Calculated properties

## BaSrTi2O6 [Pmm2], at 3 gigapascals
r2SCAN results
unit-cell parameter a: 3.934 Å
b-axis length: 7.864 Å
lattice parameter c: 3.944 Å
ρ: 5.671 g cm⁻³
mean NN distance: 2.100 Å

## AuSb2GaTe5 [P-3m1]
rVV10 results
unit-cell parameter a: 4.327 Å
lattice parameter c: 33.68 Å
ρ: 6.982 g cm⁻³
mean NN distance: 3.014 Å
smallest first-neighbour distance of tellurium: 2.922 Å
longest center-to-vertex distance in the Te coordination polyhedron: 3.237 Å

## K4ZnP2 [R-3m], +1% biaxial strain in the (0001) plane
PBE results
unit-cell parameter a: 5.713 Å
lattice parameter c: 26.18 Å
ρ: 1.910 g cm⁻³
mean NN distance: 2.851 Å
smallest first-neighbour distance of zinc: 2.224 Å
longest center-to-vertex distance in the Zn coordination polyhedron: 2.224 Å
experiment: unstrained K4ZnP2 (R-3m): a = 5.664 Å (single crystal, single-crystal X-ray diffraction)

## Ga2Al2N2AsP [P2], +1% equibiaxial strain in (001)
r2SCAN results
unit-cell parameter a: 5.033 Å
b-axis length: 5.036 Å
lattice parameter c: 4.973 Å
ρ: 4.313 g cm⁻³
mean NN distance: 2.090 Å
smallest first-neighbour distance of phosphorus: 2.305 Å

## Ge2SSe [Pm]
r²SCAN+rVV10 results
unit-cell parameter a: 4.489 Å
b-axis length: 7.418 Å
lattice parameter c: 10.81 Å
ρ: 4.729 g cm⁻³
mean NN distance: 2.465 Å
interaxial angle β in the conventional cell: 90.18 °

## TmNiSb [F-43m]
PBEsol results
unit-cell parameter a: 6.260 Å
ρ: 9.460 g cm⁻³
mean NN distance: 2.711 Å
experiment: a = 6.241 Å (diffraction)

## GaP [R-3m], -2.4% equibiaxial strain in (10-10)
PBE results
unit-cell parameter a: 3.896 Å
lattice parameter c: 18.84 Å
ρ: 4.129 g cm⁻³
mean NN distance: 2.281 Å
smallest first-neighbour distance of gallium: 2.371 Å
longest center-to-vertex distance in the Ga coordination polyhedron: 2.433 Å
experiment: unstrained GaP (cubic -43m, F-43m): density = 4130 kg/m³

## HfCo6Ge6 [P6/mmm], -2.4% uniaxial strain along [1-100]
PBE results
unit-cell parameter a: 4.975 Å
lattice parameter c: 7.820 Å
ρ: 9.446 g cm⁻³
mean NN distance: 2.454 Å
smallest first-neighbour distance of cobalt: 2.414 Å
longest center-to-vertex distance in the Co coordination polyhedron: 2.640 Å

## Ge3Si3N8 [Pm], +0.75% equibiaxial strain in (001)
r2SCAN results
unit-cell parameter a: 7.868 Å
b-axis length: 3.016 Å
lattice parameter c: 7.822 Å
ρ: 4.288 g cm⁻³
mean NN distance: 1.770 Å
smallest first-neighbour distance of silicon: 1.729 Å

## Mg4Cr2O7 [Cmce]
PBE+U results
unit-cell parameter a: 11.82 Å
b-axis length: 5.717 Å
lattice parameter c: 8.082 Å

## D022 Mn3Ga [I4/mmm]
PBEsol results
unit-cell parameter a: 3.727 Å
lattice parameter c: 6.955 Å
ρ: 8.061 g cm⁻³
mean NN distance: 2.549 Å
experiment: a = 3.912, c = 7.097 Å (tetragonal D0_22, 300 K, X-ray diffraction), density = 7184 kg/m³ (tetragonal, 300 K, from X-ray cell)

## VS2, sheet
PBEsol results
unit-cell parameter a: 3.127 Å
mean NN distance: 2.331 Å
vertical height h between the lowest and highest atoms: 2.949 Å